Computed values

orthorhombic tantalum(V) nitride / r2SCANh / volume: 12.7 Å³/atom; vs lab value: volume 12.82 Å³/atom (diffraction)
MnP-type iridium monosilicide / rVV10 / volume: 14.8 Å³/atom; vs lab value: volume 13.99 Å³/atom (diffraction)
rhombohedral BiFeO3 in R3c / revPBE / volume: 13.2 Å³/atom; vs lab value: volume 12.48 Å³/atom (diffraction)
orthorhombic niobium subcarbide (Nb2C) in Pnma, no. 62 / LDA / volume: 13.5 Å³/atom
ZnBr2 in I41/acd / vdW-DF2 / volume: 32.1 Å³/atom; vs lab value: volume 29.42 Å³/atom (diffraction)
rhombohedral LuCo3 in R-3m, no. 166 / PET-OMATPES (a learned potential that was trained on r2SCAN), at its own relaxed structure and not DFT's / volume: 13.9 Å³/atom
tetragonal zinc arsenide (Zn3As2) in P42/nmc, no. 137 / r2SCAN / volume: 20.3 Å³/atom; vs lab value: volume 20.33 Å³/atom (diffraction)
calcite-type FeBO3 in R-3c / optB88-vdW / volume: 9.0 Å³/atom; vs lab value: volume 8.95 Å³/atom (diffraction)
A15 V3Ge in Pm-3n / MS2 / volume: 13.1 Å³/atom; vs lab value: volume 13.65 Å³/atom (diffraction)
LiBaB9O15 in R-3c / HSE06+D3 / volume: 11.3 Å³/atom; vs lab value: volume 11.37 Å³/atom (293 K, diffraction)
α-bismuth / revPBE / volume: 38.4 Å³/atom; vs lab value: volume 35.38 Å³/atom (diffraction)
bcc vanadium / HSEsol / volume: 12.9 Å³/atom; vs lab value: volume 13.78 Å³/atom (diffraction)